{"formula": "GaInP2", "sg": "Cmmm, orthorhombic", "xc": "r²SCAN", "remark": "without LO-TO splitting", "highest zone-center phonon frequency [cm-1]": 379, "measured": "GaInP2 (alloy, F-43m): highest zone-centre phonon = 372 cm⁻¹ (infrared transmission)"}
{"formula": "MnEuSbF", "sg": "Pmmn, orthorhombic", "xc": "r²SCAN", "remark": "without LO-TO splitting", "highest zone-center phonon frequency [cm-1]": 256}
{"formula": "TiHf2Se6", "sg": "R-3, rhombohedral", "case": "biaxially strained by -1.5% in the (0001) plane", "xc": "r²SCAN+D3(BJ)", "remark": "without LO-TO splitting", "highest zone-center phonon frequency [cm-1]": 262}
{"formula": "alpha-MgCl2", "sg": "R-3m, rhombohedral", "xc": "HSE06+D3", "remark": "without LO-TO splitting", "highest zone-center phonon frequency [cm-1]": 352}
{"formula": "Ag2BaSe2", "sg": "I4/mmm, tetragonal", "xc": "GGA-PBEsol", "remark": "without LO-TO splitting", "highest zone-center phonon frequency [cm-1]": 166}
{"formula": "SnGaMn", "sg": "I4mm, tetragonal", "case": "in the MnAlSn lattice", "xc": "GGA-PBEsol", "remark": "without LO-TO splitting", "highest zone-center phonon frequency [cm-1]": 256}
{"formula": "Ti4ZnInO2", "sg": "P-6m2", "case": "+2.4% biaxial strain in the (10-10) plane", "xc": "HSE06", "remark": "without LO-TO splitting", "highest zone-center phonon frequency [cm-1]": 485}
{"formula": "CdSb2", "sg": "I4122, tetragonal", "case": "(110) in-plane biaxial strain of +1.5%, no out-of-plane cell relaxation", "xc": "r²SCAN", "remark": "without LO-TO splitting", "highest zone-center phonon frequency [cm-1]": 175}
{"formula": "Li4SrSb2", "sg": "R-3m", "xc": "GGA-PBEsol", "remark": "without LO-TO splitting", "highest zone-center phonon frequency [cm-1]": 391}
{"formula": "Rb2CdF2Cl2", "sg": "I4/mmm", "case": "at 3 GPa", "xc": "PET-MAD-S 1.6+D3(BJ) (machine-learned potential)", "remark": "without LO-TO splitting", "highest zone-center phonon frequency [cm-1]": 400}
{"formula": "PdPtNi2V2", "sg": "Pmm2, orthorhombic", "xc": "GGA-PBEsol", "remark": "without LO-TO splitting", "highest zone-center phonon frequency [cm-1]": 274}
{"formula": "SO2", "sg": "P212121", "case": "+1.5% shear strain between [001] and [010]", "xc": "r²SCAN+D3(BJ)", "remark": "without LO-TO splitting", "highest zone-center phonon frequency [cm-1]": 1334, "measured": "unstrained SO2 (Aea2): highest zone-centre phonon = 1322 cm⁻¹ (infrared absorption)"}
{"formula": "AsTe2", "sg": "C2/m, monoclinic", "case": "in the SbTe2 lattice", "xc": "rVV10", "remark": "without LO-TO splitting", "highest zone-center phonon frequency [cm-1]": 195}
{"formula": "Ga4Ti2Lu", "sg": "I4/mmm, tetragonal", "case": "uniaxial [001] strain of +1.2%", "xc": "HSE06", "remark": "without LO-TO splitting", "highest zone-center phonon frequency [cm-1]": 291}
{"formula": "MgHfN2", "sg": "R-3m", "case": "at 5 GPa", "xc": "r²SCAN", "remark": "without LO-TO splitting", "highest zone-center phonon frequency [cm-1]": 684}
{"formula": "ZnHg3Te4", "sg": "Amm2, orthorhombic", "case": "under 4 GPa", "xc": "GGA-PBEsol", "remark": "without LO-TO splitting", "highest zone-center phonon frequency [cm-1]": 190}
{"formula": "Zn2AsN3", "sg": "Cmc21, orthorhombic", "xc": "GGA-PBEsol", "remark": "without LO-TO splitting", "highest zone-center phonon frequency [cm-1]": 790}
{"formula": "CaSr7N4", "sg": "R3m, rhombohedral", "xc": "r²SCAN", "remark": "without LO-TO splitting", "highest zone-center phonon frequency [cm-1]": 423}
{"formula": "NbNi2Si2", "sg": "I4/mmm", "xc": "HSEsol", "remark": "without LO-TO splitting", "highest zone-center phonon frequency [cm-1]": 564}
{"formula": "Al3Ga2N3P2", "sg": "R3m, rhombohedral", "case": "under 5 GPa", "xc": "SevenNet-0 (machine-learned potential)", "remark": "doubtful: it relaxed to a cell whose proportions differ from the given one's by over 8%; without LO-TO splitting", "highest zone-center phonon frequency [cm-1]": 711}
{"formula": "LaPdZnSi2", "sg": "I-4m2", "xc": "optB88-vdW", "remark": "without LO-TO splitting", "highest zone-center phonon frequency [cm-1]": 375}
{"formula": "Ag3SbO4", "sg": "P-43n, cubic", "case": "uniaxial [110] strain of -1%", "xc": "HSE06", "remark": "without LO-TO splitting", "highest zone-center phonon frequency [cm-1]": 715}
{"formula": "MoV2C2", "sg": "R-3m", "case": "on the lattice of ZrV2C2", "xc": "PET-MAD-S 1.6 (machine-learned potential)", "remark": "without LO-TO splitting", "highest zone-center phonon frequency [cm-1]": 599}
{"formula": "NbMoVS6", "sg": "Cm, monoclinic", "case": "biaxially strained by -1% in the (001) plane", "xc": "rVV10", "remark": "without LO-TO splitting", "highest zone-center phonon frequency [cm-1]": 403}